According to DFT (r2SCAN), a dilute O solute in Ta2VC2 (R-3m) has a ΔH_sol(O on C site) of -2.83 eV, a solution energy of O on the C site at saturation of 1.32 eV and a ΔV per O-for-C substitution of 0.4 Å3.
According to DFT (r2SCAN), orthorhombic MnCuAs (copper manganese arsenide) (#62) has a G of 36 GPa and a Young's modulus of 97 GPa.
At the r2SCAN+rVV10 level, tetragonal CsK2PdF5 (cesium potassium palladium fluoride) (#127) shows a formation energy of -2.56 eV per atom.
According to DFT (r2SCAN), trigonal K3O6Te2Tl (#147) has an electron polaron level depth (E_CBM − ε_pol) of 1.87 eV, a self-trapping energy of the electron polaron of 0.77 eV and an E_CBM − E_level for an electron self-trapped on tellurium of 1.87 eV.
According to DFT (r2SCAN), Cu72AgSi23 (P-6m2) has a calculated density of 7.88 g cm⁻³, an energy relative to competing phases of 29 meV per atom, a crystal binding energy relative to isolated atoms of 4.12 eV per atom and a N(EF) of 0.27 per eV per atom.
At the DFT (r2SCAN) level, Sc2AsSe (P63/mmc) shows a net magnetic moment μ of 0.00 μB per atom.
According to DFT (LDA), the (201) facet of melilite-type Be2O7SiY2 has a surface energy σ of 1.58 J/m^2.
Measurements on W17O47 (P2/m) find a volume of 13.41 Å³/atom (diffraction). At the r2SCAN+U level, monoclinic W17O47 (tungsten oxide) (#10) shows a cell volume per atom of 13.6 Å³ per atom.
According to DFT (r2SCAN), Mg3V2O8 (Cmce) has an ion-clamped dielectric constant (r²SCAN) of 3.56.
In experiments on Ta2Al (P42/mnm), the density is 12.774 g/cm³ (X-ray). At the DFT (r2SCAN) level, tetragonal intermetallic Ta2Al (#140) shows a calculated density of 12.60 g cm⁻³, an energy relative to competing phases of 96 meV per atom, a crystal binding energy relative to isolated atoms of 6.71 eV per atom and a N(EF) of 0.54 per eV per atom.
According to DFT (r2SCAN), the (101) facet of tetragonal Pd8Ga2Te (palladium gallium telluride) (#123) has a surface energy σ of 1.22 J/m^2.
According to DFT (r2SCAN), tetragonal intermetallic Ti2WIn (#123) has an elongation of the equilibrium crystal habit of 1, a flatness of the crystal's equilibrium form of 1.3, a surface area fraction of the dominant form on the equilibrium crystal shape of 27 %, a Wulff-shape surface energy Σγ_hkl A_hkl/ΣA_hkl of 2.08 J/m^2, a ΔEf (5 nm particle) of 0.071 eV per atom and an equilibrium morphology sphericity of 0.94.
At the r2SCAN+rVV10 level, orthorhombic PbTi2O6 (lead titanium oxide) (#60) shows a formation energy of -2.59 eV per atom.
According to the study of adsorption in HSE06 (starting from r2SCAN+rVV10's structures), the (11-20) surface of wurtzite CdS (P63mc) (remark: at this coverage) has a hybrid-DFT (HSE06) adsorption energy for *H of 1.45 eV.
According to RPBE, the (112) facet of tetragonal PrMg6Si2 (praseodymium magnesium silicide) (#123) has a DFT-RPBE adsorption energy Ead of molecularly adsorbed NH3 of -0.62 eV.
At the DFT (r2SCAN) level, orthorhombic TiRu3O8 (titanium ruthenium oxide) (#71) shows a calculated density of 6.28 g cm⁻³, an energy relative to competing phases of 43 meV per atom, a crystal binding energy relative to isolated atoms of 5.54 eV per atom and a N(EF) of 0.21 per eV per atom.
At the RPBE level, the (101) facet of fct iron platinum shows an O adsorption energy (RPBE) of 0.15 eV.
According to DFT (r2SCAN), the (100) facet of cubic intermetallic Fe3Sn7 (#229) has a surface energy σ of 0.59 J/m^2.
According to DFT (r2SCAN), the (102) surface of Ag2CuSbTe4 (I-42m) has a surface energy σ of 0.22 J/m^2.
According to DFT (r2SCAN), the (010) facet of orthorhombic Zr2AlSi2 (zirconium aluminum silicide) (#71) has a surface energy σ of 1.47 J/m^2.
At the r2SCAN+rVV10 level, the (001) facet of tetragonal RbNdTe4 (rubidium neodymium telluride) (#125) (remark: 4f levels left out) shows a semilocal EA of 1.08 eV and a semilocal ionisation potential IP = E_vac − EV of 1.50 eV.
According to DFT (r2SCAN), LaPt5Sn3 (Cmcm) has a calculated density of 12.88 g cm⁻³, an energy relative to competing phases of 142 meV per atom, a crystal binding energy relative to isolated atoms of 5.35 eV per atom and a N(EF) of 0.36 per eV per atom.
According to hybrid DFT (HSE06), orthorhombic KNaTe (potassium sodium telluride) (#62) has a calculated energy band gap of 2.89 eV.
According to vdW-DF3-opt2, monoclinic BiS2 (bismuth disulfide) (#12) has a net magnetic moment μ of 0.00 μB per atom.
According to DFT (r2SCAN), tetragonal BGe2P (#122) has a calculated density of 4.62 g cm⁻³, an energy relative to competing phases of 224 meV per atom and a crystal binding energy relative to isolated atoms of 4.34 eV per atom.
According to hybrid DFT (HSE06), LaY3O6 (Ia-3) has a calculated energy band gap of 5.51 eV.
At the DFT (r2SCAN) level, pyrochlore Ce2Nd2O7 shows a hole polaron level depth (ε_pol − E_VBM) of 1.06 eV and an EST(h⁺) of 0.26 eV.
According to DFT (r2SCAN), the (010) facet of orthorhombic Hf24InSi15 (hafnium indium silicide) (#44) has a surface energy σ of 2.42 J/m^2.
At the DFT (r2SCAN) level, the (110) facet of tetragonal Nb5P4 (niobium phosphide) (#87) shows a vacuum work function of 4.09 eV.
At the r2SCAN+rVV10 level, orthorhombic Er4PdTe3 (erbium palladium telluride) (#65) shows a calculated density of 8.86 g cm⁻³, an energy relative to competing phases of 47 meV per atom and a N(EF) of 0.48 per eV per atom.
According to DFT (r2SCAN), the (10-14) surface of HfTiN2 (R-3m) (remark: on (10−14), O next to Hf, H to Hf and N) has a kinetic barrier to dissociation of surface-bound H2O with the r2SCAN meta-GGA of 0.18 eV and a transition-state (TS) energy for H2O splitting at the r2SCAN level of -0.55 eV.
According to DFT (r2SCAN), rhombohedral CuAl31O48 (copper aluminum oxide) (#146) has a bulk modulus B of 254 GPa.